Calculations on trigonal Sn2NbS3Se3 (space group No. 156) with LDA (remark: doubtful: it includes the strain energy of another functional's geometry) yield a formation enthalpy of -0.58 eV atom⁻¹.

With PBE+D3(BJ), we obtain for tetragonal SnZnO2 (space group No. 99) (remark: doubtful) an effective mass of electrons of 0.32 m₀.

With PBE, we obtain for orthorhombic Sn2C (space group No. 74) a N(E) within ~0.2 eV of EF of 0.412 states/eV per atom.

With PET-OMAD-S (machine-learned potential), we obtain for tetragonal TiPbO2Te (space group No. 107) (pressure: 5 GPa) a volume of 16.2 Å³ per atom.

Calculations on orthorhombic Cu2GeSe3 (under biaxial strain of -0.5% in the (001) plane) with MS2 yield a N(E) within ~0.2 eV of EF of 0.126 states/eV per atom.

With r²SCAN, we obtain for tetragonal ZrHfLaNaO6 (space group No. 82) an a of 5.678 Å, a unit-cell edge length c of 8.292 Å, a calculated density of 6.555 g/cm^3 and a mean distance to the closest neighbouring atom of 2.163 Å.

With PBEsol, we obtain for huntite-type Fe3LaB4O12 (under biaxial strain of +1.5% in the (0001) plane) (remark: not the ground state) a volume of 10.3 Å³ per atom. As measured, unstrained Fe3LaB4O12 (R32) has a volume of 10.09 Å³/atom (diffraction).

Calculations on cubic NaI (space group No. 225) (pressure: 1.5 GPa) with PBE+D3(BJ) yield a volume of 30.6 Å³ per atom. In the lab, NaI (Fm-3m) at ambient pressure shows a volume of 33.90 Å³/atom (diffraction).

Calculations on hexagonal VTi (space group No. 187) with MEAM (force field) yield a volume of 16.4 Å³ per atom.

Calculations on Ta2NbP3 (space group Ima2) with LDA yield a formation enthalpy of -0.43 eV atom⁻¹.

With LDA, we obtain for trigonal Zn2CdTe3 (space group No. 156) a calculated minimum direct energy gap of 0.916 eV.

With PET-OMAD-S (machine-learned potential), we obtain for BeHg2Mg2Te5 (space group R3m) an elastic stiffness coefficient c44 of 10.93 GPa.

Calculations on Sn2CSe6 (space group C222) (at 4.5 GPa) with PBEsol yield an a of 5.749 Å, a b-axis length of 12.69 Å, a unit-cell edge length c of 7.095 Å, a calculated density of 4.640 g/cm^3, a mean distance to the closest neighbouring atom of 2.207 Å and a shortest center-to-vertex distance in the Se coordination polyhedron of 1.951 Å.

Calculations on Hg2SSe (space group R-3m) with PET-OMat-S (machine-learned potential) (remark: without LO-TO splitting) yield an ω_max(Γ) of 161 cm^-1.

With PET-OMat-S (machine-learned potential), we obtain for trigonal ZnCdMg2O4 (space group No. 156) (ordered P3m1 structure with 10% unlike-atom pairs) a relative energy taking the P3m1 atomic ordering with 40% unlike-species pairs as zero of 2.317 meV atom⁻¹.

Calculations on CoHf2 (space group Fm-3m) with SevenNet-0 (machine-learned potential) yield a K0 of 132 GPa.

With PBEsol, we obtain for perovskite TaSrNO2 (under biaxial strain of +3% in the (100) plane) a calculated E_gap of 0.88 eV. Measurements on unstrained TaSrNO2 (I4/mcm) find an optical gap of 2.1 eV (powder, diffuse reflectance onset).

With BLYP, we obtain for trigonal Al2MgCGe (space group No. 156) (pressure: 6 GPa) a calculated E_gap of 0.00 eV.

With AM05, we obtain for rhombohedral Hg2Cd3Te5 (space group No. 160) a formation enthalpy of -0.30 eV atom⁻¹.

With PBEsol, we obtain for tetragonal SrLi4Se2Cl2 (space group No. 123) a calculated density of 2.722 g/cm^3, a mean distance to the closest neighbouring atom of 2.565 Å, an a of 4.355 Å, a unit-cell edge length c of 11.07 Å and an average Cl-site bond length (first coordination sphere) of 2.824 Å.

With PBEsol, we obtain for a two-dimensional (2D) nanosheet of Cr3InO4Cl4 (+1.5% equibiaxial in-plane strain) a magnetic moment per atom of 0.75 μB per atom.

Calculations on hexagonal NiRhCo2P2 (space group No. 189) (-1% strain applied along the [0001] axis) with r²SCAN (remark: doubtful) yield a N(E) within ~0.4 eV of EF of 0.592 states/eV per atom and a near-EF spin polarization of -60.96 %.

With PBE+D3(BJ), we obtain for orthorhombic Ni2Pt3Ge2Si3 (space group No. 65) a volume of 14.5 Å³ per atom.

With revTPSS, we obtain for rock-salt PbTe (space group Fm-3m) a Poisson's ratio (Voigt–Reuss–Hill average) of 0.252, a polycrystalline longitudinal sound velocity of 3.063 km s⁻¹, a polycrystalline transverse sound velocity of 1.763 km s⁻¹ and a θD from elastic constants of 179.7 K. In the lab, PbTe (Fm-3m) shows a Poisson's ratio of 0.26, a longitudinal speed of sound of 2900 m/s, or 2.9 km/s (NaCl type), a transverse speed of sound of 1610 m/s, or 1.61 km/s (rock-salt, ultrasonic) and a Debye temperature of 130 K (calorimetric).

With MACE-MPA-0 (machine-learned potential), we obtain for HfZrSi2O8 (space group P2) a formation enthalpy of -3.07 eV atom⁻¹.

With r²SCAN, we obtain for monoclinic NbTaO5 (space group No. 6) a volume of 13.8 Å³ per atom.

With PBE, we obtain for cubic ZnBa (space group No. 221) an elastic stiffness coefficient c44 of 16.47 GPa, a direction-averaged ωp of 4.732 eV, a direction-averaged ρλ of 14.23 10⁻¹⁶ Ω m², a Poisson's ratio (Voigt–Reuss–Hill average) of 0.195, a polycrystalline longitudinal sound velocity of 2.919 km s⁻¹ and a polycrystalline transverse sound velocity of 1.797 km s⁻¹.

Calculations on orthorhombic Al2InAs3 (space group No. 44) with PET-OMAD-S (machine-learned potential) yield a volume of 24.5 Å³ per atom.

Calculations on orthorhombic Ti2NbHfO8 (space group No. 47) (pressure: 8 GPa) with PBEsol yield a N(E) within ~0.4 eV of EF of 0.379 states/eV per atom.

With CHGNet 0.3.0 (machine-learned potential), we obtain for wurtzite HgTe (space group No. 186) (remark: without LO-TO splitting) an ω_max(Γ) of 75 cm^-1. Experimentally, HgTe (zinc blende, F-43m) has a highest zone-centre phonon of 116 cm⁻¹ (film, 1.5 K, resonant Raman scattering).

With LDA, we obtain for hcp Mo a N(E) within ~0.2 eV of EF of 1.315 states/eV per atom, a Fermi-surface average of vF of 5.227 10⁵ m/s and a total energy with respect to the body-centered cubic phase of 449.9 meV atom⁻¹.

With r²SCAN, we obtain for V3B2 (space group P4/mbm) a N(E) within ~0.2 eV of EF of 0.331 states/eV per atom.